Computed values

At the evGW0@r2SCAN level, CsPbBr3 [R-3c] (+1.5% (0001) biaxial strain) shows a calculated smallest direct gap of 3.349 eV. According to DFT-HSE06, SrThF6 [Fm-3m] has a calculated smallest direct gap of 8.741 eV, a shear modulus (Hill average) of 16.58 GPa, a Young's modulus (Hill average) of 44.34 GPa, an elastic constant C11 of 119.5 GPa, an elastic constant C12 of 8.26 GPa and an elastic constant C44 of 5.02 GPa. According to DFT-HSE06, Cu2SnTe3 [Imm2] (remark: doubtful) has a calculated smallest direct gap of 0.255 eV. According to DD-RSH-CAM, KHCl2 [C2/c] has a calculated smallest direct gap of 9.523 eV. According to AK13, In6P3AsSb2 [P3m1] (remark: doubtful: the gap is so narrow that the bands may be crossed or inverted) has a calculated smallest direct gap of 0.096 eV. At the DFT-HSE06 level, SnHg2ZnTe4 [P3m1] shows a calculated smallest direct gap of 0.623 eV and a hole mass (harmonic mean over directions) of 0.255 m_e. At the mBJ level, K2CuIrH6 [P-3m1] (+1% biaxial (0001) strain at constant perpendicular cell length) shows a calculated smallest direct gap of 2.655 eV. According to DFT-r2SCAN, CsLiSnBr4Cl2 [C2] has a calculated smallest direct gap of 2.708 eV. At the HSE06+D3 level, SeTe2 [P1] shows a calculated smallest direct gap of 1.234 eV. Experiment gives Si (Fd-3m) at ambient pressure a smallest direct gap of 3.48 eV. At the optB88-vdW level, bct Si [I4/mmm] (external pressure of 6 GPa) shows a calculated smallest direct gap of 0.316 eV. At the DFT-PBEsol level, MgZn3Hg2S5Se [Cm] shows a calculated smallest direct gap of 0.629 eV. At the DFT-HSE06 level, Ba4AlGa3O10 [Fmm2] shows a calculated smallest direct gap of 2.475 eV. At the r2SCAN50 level, Pb6S5Se [C2/m] shows a calculated smallest direct gap of 2.641 eV. At the r2SCANh level, CuAgGeS2Te [Cm] (+3% biaxial (010) strain at constant perpendicular cell length) shows a calculated smallest direct gap of 1.014 eV, an energy relative to the unstrained cell of 17.01 meV/atom and a mean in-plane stress, positive in tension of 3.636 GPa. According to r2SCANh, Al2BP3 [I-4m2] has a calculated smallest direct gap of 1.904 eV. According to LDA (VWN), Hg3S2Se [C2/c] has a calculated smallest direct gap of 1.272 eV. At the DFT-HSE06 level, GaAlBP3 [P3m1] (+0.75% (0001) biaxial strain) shows a calculated smallest direct gap of 1.860 eV. At the DFT-HSE06 level, NaRhSe2 [P-3m1] shows a calculated smallest direct gap of 1.838 eV. At the r2SCAN+rVV10 level, Mg3HgZn4Se8 [P3m1] shows a calculated smallest direct gap of 1.030 eV. At the DFT-HSE06 level, BaSrSbCl [R3m] shows a calculated smallest direct gap of 1.861 eV and a hole mass (harmonic mean over directions) of 0.627 m_e. According to AK13, BeCd2Te3 [P3m1] has a calculated smallest direct gap of 2.201 eV. According to DFT (LDA), CsTlIn2I4 [P2/m] ([010] axis strained uniaxially by +0.5%) has a calculated smallest direct gap of 1.981 eV. According to vdW-DF3-opt1, GeCd2Zn3O6 [R3] has a calculated smallest direct gap of 1.649 eV. In the lab, Bi2GeO5 (orthorhombic, Cmc21) shows an optical gap of 3.35 eV (powder, nanostructure, from absorption edge near 370 nm, nanosheet microflowers, UV-vis diffuse reflectance). According to HISS, Bi2GeO5 [Cmc21] (+1% (001) biaxial strain) has a calculated smallest direct gap of 4.499 eV. According to OFR2, HfZrO4 [Pmn21] has a calculated smallest direct gap of 3.209 eV. According to GLLB-SC, Ag2ZnSnS4 [Pc] (+0.75% biaxial strain in the (001) plane) has a calculated smallest direct gap of 1.804 eV. At the DFT-PBEsol level, HfTeH2 [R3m] shows a calculated smallest direct gap of 0.719 eV. At the DFT-HSE06 level, Fr2Ga2P2O [C2/m] (lattice fixed to that of Fr2Ga2As2O) shows a calculated smallest direct gap of 1.608 eV. At the DFT (LDA) level, AgCd2AlTe4 [I-42m] (+3% (001) biaxial strain) shows a calculated smallest direct gap of 0.744 eV. At the DFT-PBEsol level, BaAg2TiF8 [P2/m] (+1.5% (100) biaxial strain) shows a calculated smallest direct gap of 2.101 eV. At the HSE06+D3(BJ) level, 1T-HfS2 [P-3m1] (+1% uniaxial strain along [1-100]) shows a calculated smallest direct gap of 2.780 eV. Measurements on MoTe2 (P63/mmc) find a smallest direct gap of 1.06 eV (spectroscopic ellipsometry). At the LDA (VWN) level, 3R-MoTe2 [R3m] shows a calculated smallest direct gap of 1.067 eV.